Crystal, Space group, System, experiment, Functional, Calculated VBM–CBM gap [eV]
Sb2SSe2, "P-3m1, no. 164", lattice fixed to that of In2SSe2, "Sb2SSe2 (alloy, Pnma): band gap 1.25 eV (nanostructure, optical absorption)", r²SCAN+D3(BJ), 0.00